r2SCAN+D3(BJ) run on Se5S [P1], +2% uniaxial strain along [001], other dimensions held finished: mean NN distance = 2.307 Å, shortest center-to-vertex distance in the S coordination polyhedron = 2.232 Å, maximum distance from S to its first-shell neighbors = 2.238 Å
rSCAN run on Ga2PSb [R3m] finished: density of states N(E) averaged over approximately EF ± 0.2 eV = 0.019 states/eV per atom
MACE-MPA-0 (machine-learned potential) run on BeHg2S2Se [P3m1] (remark: without LO-TO splitting) finished: highest-frequency Γ mode without LO–TO splitting = 560 cm⁻¹
PET-OMAD-S (machine-learned potential) run on SnGe₃Si₂N₈ [Pm], +4.5% shear, axes [010] and [001] finished: strain-induced change in total energy = 3.770 meV per atom, shear stress τ = 2.255 GPa
PBE+SOC run on Hf₅TaC₄Si₂ [P3̄m1] finished: density of states N(E) averaged over approximately EF ± 0.4 eV = 0.260 states/eV per atom
MACE-MPA-0 (machine-learned potential) run on Ta2O5 [I4/mmm] (remark: doubtful) finished: E − E(Pmm2) = 82.05 meV per atom
CHGNet 0.3.0 (machine-learned potential) run on ordered In₀.₇₅Ga₀.₂₅N [Cm] finished: V/N = 15 Å³ per atom
GLLB-SC run on h-BN [P63/mmc], at 4.5 GPa finished: CBM effective mass = 0.53 m_0
LAK run on Al₅BP₆ [P3m1] finished: V/N = 19 Å³ per atom
SevenNet-0 (machine-learned potential) run on cubic perovskite GeTiO₃ finished: ΔHf = -2.0 eV per atom
DFT (PBEsol) run on GaAuSeTe [R3m] finished: density of states N(E) averaged over approximately EF ± 0.2 eV = 0.189 states/eV per atom, mean Fermi speed = 4.073 10⁵ m/s
PET-OMAD-S (machine-learned potential) run on GaIn₂P₃ [P3m1] finished: V/N = 24 Å³ per atom
MACE-MPA-0 (machine-learned potential) run on SnInCu₆ [P4/mmm] (remark: without LO-TO splitting) finished: highest-frequency Γ mode without LO–TO splitting = 189 cm⁻¹
r2SCAN+D3(BJ) run on InB₇N₈ [Imm2] finished: density of states N(E) averaged over approximately EF ± 0.4 eV = 0.039 states/eV per atom
r2SCAN+D3(BJ) run on WTe2 [Pmn21], +1% uniaxial strain along [010] finished: density of states N(E) averaged over approximately EF ± 0.4 eV = 0.233 states/eV per atom, strain-induced change in total energy = 1.365 meV per atom, applied uniaxial stress (σ > 0 for tension) = 1.556 GPa
DFT (PBE) run on B20 CoSi [P213] finished: lattice parameter a = 4.429 Å, density ρ = 6.652 g cm⁻³, mean NN distance = 2.316 Å, shortest center-to-vertex distance in the Si coordination polyhedron = 2.316 Å, maximum distance from Si to its first-shell neighbors = 2.741 Å; vs experiment: a = 4.447 Å (FeSi type (B20), X-ray diffraction), density = 6.57 g/cm³
PET-OMat-S (machine-learned potential) run on NbWSi4 [C2/m], +2.25% biaxial strain in the (100) plane finished: V/N = 15 Å³ per atom
WC run on GaCuBSe₄ [I4̄] finished: density of states N(E) averaged over approximately EF ± 0.2 eV = 0.442 states/eV per atom
HSE06@PBE run on W₂ZnMgO₈ [P2], uniaxial ε_[001] = +2.4%, ε⊥ = 0 finished: calculated lowest direct bandgap = 4.991 eV
DFT-LDA run on Ga₃InSc₂N₆ [Amm2] finished: directionally averaged hole effective mass (harmonic mean) = 0.676 m_0
PET-OMat-S (machine-learned potential) run on Al₂GaInN₄ [Pm], +2% biaxial strain parallel to (001), zero out-of-plane strain finished: strain-induced change in total energy = 11.21 meV per atom, mean in-plane stress (negative in compression) = 7.104 GPa
PBE+U run on FeMnAs₂O₇ [C2] finished: V/N = 13 Å³ per atom
DFT (PBE) run on hcp Hf finished: lowest zone-centre optic mode frequency (negative when imaginary) = 82.14 cm⁻¹
HSE03 run on FeBr₃ [R3̄], +2.4% isotropic strain within the (0001) plane finished: calculated lowest direct bandgap = 1.924 eV, largest atomic spin magnetic moment = 4.027 μ_B; vs experiment: unstrained FeBr3 (R-3): ordered moment = 4.9 μB (single crystal, for Fe, 4.8 K, single-crystal neutron diffraction)
r2SCAN meta-GGA run on In5P3AsSb [R3m] finished: ΔHf = -0.3 eV per atom
PET-OMAD-S (machine-learned potential) run on GaSr₆P₅ [P6₃/mcm] finished: lowest zone-centre optic mode frequency (negative when imaginary) = 50.34 cm⁻¹
DFT-LDA run on AgBF₄ [Cmcm] finished: CBM effective mass = 0.59 m_0
TPSS run on ZrAl₂PbO₆ [R32] finished: CBM effective mass = 1.32 m_0
HSE06 hybrid DFT run on AlGaIn₂O₆ [P6̄m2] finished: calculated energy band gap = 3.2 eV
PBE+D3(BJ) run on IrS₂ [Pnma] finished: lattice parameter a = 19.77 Å, lattice parameter b = 3.578 Å, c-axis length = 5.616 Å, density ρ = 8.573 g cm⁻³, mean NN distance = 2.322 Å, shortest Ir nearest-neighbor distance = 2.288 Å; vs experiment: a = 19.791, b = 3.567, c = 5.624 Å (diffraction, on the paper's own axes), density = 8.43 g/cm³ (orthorhombic)
PBE+U run on WSrEu₂O₆ [I4/m] finished: largest atomic spin magnetic moment = 6.740 μ_B
GW (G0W0@PBEsol) run on zinc-blende AlAs [F-43m] finished: calculated lowest direct bandgap = 2.673 eV; vs experiment: smallest direct gap = 3.14 eV (zincblende, 300 K, transmission)